Boltzmann equation in PET-MAD, on a structure that the potential relaxed and DFT didn't gives MgAlSbTe (#160) (temperature: 300) a share of the lattice thermal conductivity that is tunnelling between modes at 300 K by the Boltzmann equation in a learned potential of 0.55 %, a share of the heat-carrying phonons' scattering that is by four-phonon collisions at 300 K by the Boltzmann equation in a learned potential of 20.3 %, a free path beyond which half of the heat is carried at 300 K by the Boltzmann equation in a learned potential of 115.5 nm, a lattice thermal conductivity along a at 300 K by the Boltzmann equation in a learned potential of 20.82 W/(m K), a lattice thermal conductivity along b at 300 K by the Boltzmann equation in a learned potential of 20.82 W/(m K) and a lattice thermal conductivity along c at 300 K by the Boltzmann equation in a learned potential of 14.47 W/(m K).
Boltzmann equation in PET-MAD, on a structure that the potential relaxed and DFT didn't predicts that SnAs$_{3}$ (#58) (temperature: 300) has a share of the lattice thermal conductivity that is tunnelling between modes at 300 K by the Boltzmann equation in a learned potential of 0.67 %, a share of the heat-carrying phonons' scattering that is by four-phonon collisions at 300 K by the Boltzmann equation in a learned potential of 9.6 %, a free path beyond which half of the heat is carried at 300 K by the Boltzmann equation in a learned potential of 59.7 nm, a lattice thermal conductivity along a at 300 K by the Boltzmann equation in a learned potential of 2.02 W/(m K), a lattice thermal conductivity along b at 300 K by the Boltzmann equation in a learned potential of 4.30 W/(m K) and a lattice thermal conductivity along c at 300 K by the Boltzmann equation in a learned potential of 21.65 W/(m K).
Boltzmann equation in PET-MAD, on a structure that the potential relaxed and DFT didn't predicts that Ag$_{2}$PdPtS$_{4}$ (#12) (temperature: 300) has a share of the lattice thermal conductivity that is tunnelling between modes at 300 K by the Boltzmann equation in a learned potential of 1.71 %, a share of the heat-carrying phonons' scattering that is by four-phonon collisions at 300 K by the Boltzmann equation in a learned potential of 18.9 %, a free path beyond which half of the heat is carried at 300 K by the Boltzmann equation in a learned potential of 27.4 nm, a lattice thermal conductivity along a at 300 K by the Boltzmann equation in a learned potential of 7.73 W/(m K), a lattice thermal conductivity along b at 300 K by the Boltzmann equation in a learned potential of 9.73 W/(m K) and a lattice thermal conductivity along c at 300 K by the Boltzmann equation in a learned potential of 4.59 W/(m K).
Boltzmann equation in PET-MAD, on a structure that the potential relaxed and DFT didn't gives Pt$_{2}$TiO$_{6}$ (#162) (temperature: 300) a share of the lattice thermal conductivity that is tunnelling between modes at 300 K by the Boltzmann equation in a learned potential of 1.00 %, a share of the heat-carrying phonons' scattering that is by four-phonon collisions at 300 K by the Boltzmann equation in a learned potential of 3.0 %, a free path beyond which half of the heat is carried at 300 K by the Boltzmann equation in a learned potential of 81.3 nm, a lattice thermal conductivity along a at 300 K by the Boltzmann equation in a learned potential of 35.17 W/(m K), a lattice thermal conductivity along b at 300 K by the Boltzmann equation in a learned potential of 35.17 W/(m K) and a lattice thermal conductivity along c at 300 K by the Boltzmann equation in a learned potential of 20.93 W/(m K).
Boltzmann equation in PET-MAD, on a structure that the potential relaxed and DFT didn't gives HfSnO4 (Cmmm) (temperature: 300, grain: 20) a share of the lattice thermal conductivity that is tunnelling between modes at 300 K by the Boltzmann equation in a learned potential of 0.68 %, a share of the heat-carrying phonons' scattering that is by four-phonon collisions at 300 K by the Boltzmann equation in a learned potential of 3.7 %, a free path beyond which half of the heat is carried at 300 K by the Boltzmann equation in a learned potential of 68.9 nm, a lattice thermal conductivity along a at 300 K by the Boltzmann equation in a learned potential of 24.69 W/(m K), a lattice thermal conductivity along b at 300 K by the Boltzmann equation in a learned potential of 26.63 W/(m K) and a lattice thermal conductivity along c at 300 K by the Boltzmann equation in a learned potential of 44.71 W/(m K).
Boltzmann equation in PET-MAD, on a structure that the potential relaxed and DFT didn't predicts that GeO$_{2}$ (#60) (temperature: 300, grain: 20) has a share of the lattice thermal conductivity that is tunnelling between modes at 300 K by the Boltzmann equation in a learned potential of 1.52 %, a share of the heat-carrying phonons' scattering that is by four-phonon collisions at 300 K by the Boltzmann equation in a learned potential of 1.7 %, a free path beyond which half of the heat is carried at 300 K by the Boltzmann equation in a learned potential of 67.2 nm, a lattice thermal conductivity along a at 300 K by the Boltzmann equation in a learned potential of 30.31 W/(m K), a lattice thermal conductivity along b at 300 K by the Boltzmann equation in a learned potential of 24.68 W/(m K) and a lattice thermal conductivity along c at 300 K by the Boltzmann equation in a learned potential of 30.59 W/(m K). Experiment gives GeO2 (P42/mnm) a thermal conductivity of 52.9 W/(m K) (film, 1100 nm, along c, 300 K, time-domain thermoreflectance).
Boltzmann equation in PET-MAD, on a structure that the potential relaxed and DFT didn't predicts that Li$_{4}$Mg$_{3}$Te$_{3}$I$_{4}$ (#146) (temperature: 300) has a share of the lattice thermal conductivity that is tunnelling between modes at 300 K by the Boltzmann equation in a learned potential of 5.88 %, a share of the heat-carrying phonons' scattering that is by four-phonon collisions at 300 K by the Boltzmann equation in a learned potential of 18.1 %, a free path beyond which half of the heat is carried at 300 K by the Boltzmann equation in a learned potential of 50.4 nm, a lattice thermal conductivity along a at 300 K by the Boltzmann equation in a learned potential of 2.06 W/(m K), a lattice thermal conductivity along b at 300 K by the Boltzmann equation in a learned potential of 2.06 W/(m K) and a lattice thermal conductivity along c at 300 K by the Boltzmann equation in a learned potential of 2.17 W/(m K).
Boltzmann equation in PET-MAD, on a structure that the potential relaxed and DFT didn't gives LaVO$_{4}$ (#141) (temperature: 300) a share of the lattice thermal conductivity that is tunnelling between modes at 300 K by the Boltzmann equation in a learned potential of 4.48 %, a share of the heat-carrying phonons' scattering that is by four-phonon collisions at 300 K by the Boltzmann equation in a learned potential of 11.3 %, a free path beyond which half of the heat is carried at 300 K by the Boltzmann equation in a learned potential of 30.9 nm, a lattice thermal conductivity along a at 300 K by the Boltzmann equation in a learned potential of 5.79 W/(m K), a lattice thermal conductivity along b at 300 K by the Boltzmann equation in a learned potential of 5.79 W/(m K) and a lattice thermal conductivity along c at 300 K by the Boltzmann equation in a learned potential of 9.97 W/(m K).
Boltzmann equation in PET-MAD, on a structure that the potential relaxed and DFT didn't predicts that Mg$_{2}$PtTiO$_{6}$ (#146) (temperature: 300) has a share of the lattice thermal conductivity that is tunnelling between modes at 300 K by the Boltzmann equation in a learned potential of 3.56 %, a share of the heat-carrying phonons' scattering that is by four-phonon collisions at 300 K by the Boltzmann equation in a learned potential of 4.6 %, a free path beyond which half of the heat is carried at 300 K by the Boltzmann equation in a learned potential of 46.5 nm, a lattice thermal conductivity along a at 300 K by the Boltzmann equation in a learned potential of 9.87 W/(m K), a lattice thermal conductivity along b at 300 K by the Boltzmann equation in a learned potential of 9.87 W/(m K) and a lattice thermal conductivity along c at 300 K by the Boltzmann equation in a learned potential of 8.91 W/(m K).
Boltzmann equation in PET-MAD, on a structure that the potential relaxed and DFT didn't predicts that KY4Hf2N7 (R-3m) (temperature: 300) has a share of the lattice thermal conductivity that is tunnelling between modes at 300 K by the Boltzmann equation in a learned potential of 6.11 %, a share of the heat-carrying phonons' scattering that is by four-phonon collisions at 300 K by the Boltzmann equation in a learned potential of 8.4 %, a free path beyond which half of the heat is carried at 300 K by the Boltzmann equation in a learned potential of 15.8 nm, a lattice thermal conductivity along a at 300 K by the Boltzmann equation in a learned potential of 9.47 W/(m K), a lattice thermal conductivity along b at 300 K by the Boltzmann equation in a learned potential of 9.47 W/(m K) and a lattice thermal conductivity along c at 300 K by the Boltzmann equation in a learned potential of 3.29 W/(m K).
Boltzmann equation in PET-MAD, on a structure that the potential relaxed and DFT didn't predicts that Au$_{2}$InGaTe$_{4}$ (#23) (temperature: 300) has a share of the lattice thermal conductivity that is tunnelling between modes at 300 K by the Boltzmann equation in a learned potential of 5.34 %, a share of the heat-carrying phonons' scattering that is by four-phonon collisions at 300 K by the Boltzmann equation in a learned potential of 15.8 %, a free path beyond which half of the heat is carried at 300 K by the Boltzmann equation in a learned potential of 26.2 nm, a lattice thermal conductivity along a at 300 K by the Boltzmann equation in a learned potential of 1.60 W/(m K), a lattice thermal conductivity along b at 300 K by the Boltzmann equation in a learned potential of 0.31 W/(m K) and a lattice thermal conductivity along c at 300 K by the Boltzmann equation in a learned potential of 1.30 W/(m K).
Boltzmann equation in PET-MAD, on a structure that the potential relaxed and DFT didn't gives In12Sb10S3 (R3) (temperature: 300) a share of the lattice thermal conductivity that is tunnelling between modes at 300 K by the Boltzmann equation in a learned potential of 2.85 %, a share of the heat-carrying phonons' scattering that is by four-phonon collisions at 300 K by the Boltzmann equation in a learned potential of 14.6 %, a free path beyond which half of the heat is carried at 300 K by the Boltzmann equation in a learned potential of 220.6 nm, a lattice thermal conductivity along a at 300 K by the Boltzmann equation in a learned potential of 3.87 W/(m K), a lattice thermal conductivity along b at 300 K by the Boltzmann equation in a learned potential of 3.87 W/(m K) and a lattice thermal conductivity along c at 300 K by the Boltzmann equation in a learned potential of 3.90 W/(m K).
Boltzmann equation in PET-OMat, on a structure that the potential relaxed and DFT didn't gives Zn$_{3}$WO$_{6}$ (#205) (temperature: 300) a share of the lattice thermal conductivity that is tunnelling between modes at 300 K by the Boltzmann equation in a learned potential of 25.50 %, a share of the heat-carrying phonons' scattering that is by four-phonon collisions at 300 K by the Boltzmann equation in a learned potential of 5.7 %, a free path beyond which half of the heat is carried at 300 K by the Boltzmann equation in a learned potential of 43.9 nm, a lattice thermal conductivity along a at 300 K by the Boltzmann equation in a learned potential of 2.26 W/(m K), a lattice thermal conductivity along b at 300 K by the Boltzmann equation in a learned potential of 2.26 W/(m K) and a lattice thermal conductivity along c at 300 K by the Boltzmann equation in a learned potential of 2.26 W/(m K).
Boltzmann equation in PET-MAD, on a structure that the potential relaxed and DFT didn't gives Ga$_{3}$Al$_{9}$O$_{17}$ (#8) (temperature: 300) a share of the lattice thermal conductivity that is tunnelling between modes at 300 K by the Boltzmann equation in a learned potential of 19.96 %, a share of the heat-carrying phonons' scattering that is by four-phonon collisions at 300 K by the Boltzmann equation in a learned potential of 6.1 %, a free path beyond which half of the heat is carried at 300 K by the Boltzmann equation in a learned potential of 8.8 nm, a lattice thermal conductivity along a at 300 K by the Boltzmann equation in a learned potential of 4.84 W/(m K), a lattice thermal conductivity along b at 300 K by the Boltzmann equation in a learned potential of 4.37 W/(m K) and a lattice thermal conductivity along c at 300 K by the Boltzmann equation in a learned potential of 1.67 W/(m K).
Boltzmann equation in PET-OMat, on a structure that the potential relaxed and DFT didn't predicts that CeHf$_{7}$O$_{16}$ (#3) (temperature: 300) has a share of the lattice thermal conductivity that is tunnelling between modes at 300 K by the Boltzmann equation in a learned potential of 9.43 %, a share of the heat-carrying phonons' scattering that is by four-phonon collisions at 300 K by the Boltzmann equation in a learned potential of 3.4 %, a free path beyond which half of the heat is carried at 300 K by the Boltzmann equation in a learned potential of 33.9 nm, a lattice thermal conductivity along a at 300 K by the Boltzmann equation in a learned potential of 6.44 W/(m K), a lattice thermal conductivity along b at 300 K by the Boltzmann equation in a learned potential of 4.59 W/(m K) and a lattice thermal conductivity along c at 300 K by the Boltzmann equation in a learned potential of 6.61 W/(m K).
Boltzmann equation in PET-MAD, on a structure that the potential relaxed and DFT didn't predicts that CsSrAsSe$_{4}$ (#19) (temperature: 300) has a share of the lattice thermal conductivity that is tunnelling between modes at 300 K by the Boltzmann equation in a learned potential of 33.69 %, a share of the heat-carrying phonons' scattering that is by four-phonon collisions at 300 K by the Boltzmann equation in a learned potential of 12.3 %, a free path beyond which half of the heat is carried at 300 K by the Boltzmann equation in a learned potential of 10.0 nm, a lattice thermal conductivity along a at 300 K by the Boltzmann equation in a learned potential of 0.24 W/(m K), a lattice thermal conductivity along b at 300 K by the Boltzmann equation in a learned potential of 0.42 W/(m K) and a lattice thermal conductivity along c at 300 K by the Boltzmann equation in a learned potential of 0.40 W/(m K).